Formula	Symmetry	System	Functional	Result	observed
VNi2Si2	#139	-	HISS	calculated band gap 0.00 eV	-
MgNaAgSnS4	#82	-	r2SCAN	volume 24.9 Å³/atom	-
Sr3Al2As3P	#5	uniaxial [100] strain of -2.4%	BEEF-vdW	volume 26.8 Å³/atom	-
W2TaB2	P4/mbm	-	SevenNet-0 (machine-learned potential)	lowest optical phonon at the zone centre (negative if imaginary) 70.42 cm⁻¹	-
RuGa2	#70	-	HSE03	calculated smallest direct gap 1.353 eV	-
BaPdS2O6	#15	-	MACE-MPA-0 (machine-learned potential)	lowest optical phonon at the zone centre (negative if imaginary) 32.88 cm⁻¹	-
ordered Mg0.2Cd0.2Zn0.6O	#160	-	r2SCAN	formation energy -1.75 eV/atom	-
double perovskite Ba2ScSbO6	-	+1.5% isotropic strain within the (001) plane	PBEsol	calculated smallest direct gap 3.419 eV	unstrained Ba2ScSbO6 (Fm-3m): band gap 4.2 eV (powder, diffuse reflectance)